LDA gives La2AgCuSi2 in P-6m2 a calculated energy gap of 0.00 eV. PBEsol predicts that Mo3ZrN2 in Amm2 (at 15 GPa) has a calculated energy gap of 0.00 eV. r2SCAN gives stannic oxide (SnO2) in P6222 a calculated energy gap of 2.62 eV. In the lab, SnO2 (P42/mnm) shows a band gap of 3.5 eV (n-type electrode). r2SCAN+rVV10 predicts that Ti2CN in R-3m (at 7.5 GPa) has a calculated energy gap of 0.00 eV. LDA predicts that TiTaC2 in C2/m (+2.25% uniaxial strain along [001]) has a calculated energy gap of 0.00 eV. PBE gives a sheet of Ge2SSe (+2.4% biaxial strain in its plane) a calculated energy gap of 1.55 eV. GW (G₀W₀@PBE) predicts that LaScAl2O6 in R32 has a calculated energy gap of 5.98 eV. GW (G₀W₀@PBEsol) predicts that NaNbO2S in P4/mmm has a calculated energy gap of 1.60 eV. PBEsol predicts that Cu3Pd3Sb2 in I-4m2 has a calculated energy gap of 0.00 eV. PBEsol predicts that Sn3CO8 in C2 has a calculated energy gap of 1.10 eV. WC predicts that Hg2SSe in P3m1 (uniaxial strain ε = +1.5% along [0001]) has a calculated energy gap of 0.00 eV. HSE06 gives a 2D form of PtZrTiS6 (in-plane strain: +3%, biaxial) a calculated energy gap of 1.91 eV. r2SCAN gives hafnium zirconate (HfZrO4) in P-4m2 a calculated energy gap of 4.82 eV. AM05 gives indium zinc sulfide (ZnIn2S4) in I-4 a calculated energy gap of 1.62 eV. As measured, ZnIn2S4 (hexagonal, P63mc) has an optical gap of 2.44 eV (powder, hydrothermal flower-like particles about 1 um across, approximate value, UV-vis diffuse reflectance). PBEsol gives Ta2W3MoN6 in Amm2 (+4.5% uniaxial strain along [010], other dimensions held) a calculated energy gap of 0.00 eV. PBEsol gives Ga2Al2P3As in Pm (+2.4% biaxial strain in the (100) plane) a calculated energy gap of 1.03 eV. PBE+D3(BJ) gives platinum(IV) sulfide (PtS2) in P-3m1 ((0001)-plane biaxial strain: +2%) a calculated energy gap of 0.00 eV. When unstrained PtS2 (P-3m1) is measured, the band gap is 0.95 eV (layer-type structure). PBE predicts that sodium trifluorozincate (NaZnF3) in Pnma ((001)-plane biaxial strain: +1.5%) has a calculated energy gap of 3.82 eV. PBE predicts that TiMo3 in Cmmm (in the unit cell of WMo3) has a calculated energy gap of 0.00 eV. r2SCAN gives Mg2HfZrO6 in P4/mmm a calculated energy gap of 1.45 eV. PBEsol predicts that Nb2V2GeSi in P4mm (in the unit cell of Hf2V2GeSi) has a calculated energy gap of 0.00 eV. HSE06 gives CsO3Cl in R3m (on the lattice of RbO3Cl) a calculated energy gap of 6.83 eV. HSE06@PBE predicts that YNbO4 in P2/c has a calculated energy gap of 5.36 eV. Experimentally, YNbO4 (monoclinic fergusonite, C2/c) has a band gap of 4.55 eV (powder, UV-vis diffuse reflectance). PBEsol gives HfMo2N3 in P-6m2 ((0001)-plane biaxial strain: -1.2%) a calculated energy gap of 0.00 eV. GLLB-SC predicts that tantalum(V) oxide (Ta2O5) in Pmmn (+1.5% [010] uniaxial strain, lateral dimensions fixed) has a calculated energy gap of 4.51 eV. Experiment gives unstrained Ta2O5 (Amm2) a band gap of 4.0 eV (powder, diffuse reflectance). PBEsol predicts that W3ReO12 in Cm (at 5 GPa) has a calculated energy gap of 0.00 eV. PBE gives TiNiAl2 in Fm-3m (at 4.5 GPa) a calculated energy gap of 0.00 eV. PW91 gives chalcopyrite copper aluminum telluride a calculated energy gap of 1.19 eV. When CuAlTe2 (I-42d) is measured, the band gap is 2.06 eV. PBE gives W3MoO12 in P4 a calculated energy gap of 0.46 eV. PBE predicts that ZrSi5N8 in Pm ((010)-plane biaxial strain: +3%) has a calculated energy gap of 2.03 eV. GFN1-xTB (tight binding) predicts that a 2D form of W2MoS5Se has a calculated energy gap of 1.85 eV. HSE06@PBE predicts that Ba3B2As4 in P212121 has a calculated energy gap of 1.93 eV.